DFT results

Formula & Symmetry & System & Theory & Calculated Eg [eV] & observed \\
\hline
ZnInAsTe & R3m, no. 160 & - & r²SCAN+D3(BJ) & 0.6 & - \\
BaSr₂AlO₄F & I4/mcm, no. 140 & - & r²SCAN+D3(BJ)-ATM & 5.2 & - \\
FeC₄O₄ & Ibam, no. 72 & - & HSEsol & 3.1 & - \\
Tm2O2Se & P-3m1 & - & DFT-r2SCAN & 0.0 & - \\
CdZn₃Se₃Te & Ima2, no. 46 & - & GLLB-SC & 1.3 & - \\
CaB₂Se₄ & Cccm, no. 66 & - & DFT-HSE06 & 2.4 & - \\
Sr2AlNbO6 & Fm-3m & - & LMBJ & 4.0 & - \\
Bi₂O₃ & P4̄2₁c, no. 114 & under biaxial strain of -1% in the (001) plane & DFT-HSE06 & 2.6 & Bi2O3 (P-421c): optical gap = 2.27 eV (from a Tauc plot for an indirect gap, at an unstated temperature, by diffuse reflectance, on a powder) \\
V₁₁Co & Immm, no. 71 & +2.4% uniaxial deformation along [001] & DFT-HSE06 & 0.0 & - \\
ZrPt₅Co₂ & I4/mmm, no. 139 & FM state & HSE12s & 0.0 & - \\
YLuAl2O6 & P-3m1 & +1% uniaxial strain along [1-100] & vdW-DF-C09 & 3.5 & - \\
Zn₃Mg₃Se₂Te₄ & Cm, no. 8 & constrained to the Cd₃Mg₃Se₂Te₄ lattice & DFT-PBEsol & 1.0 & - \\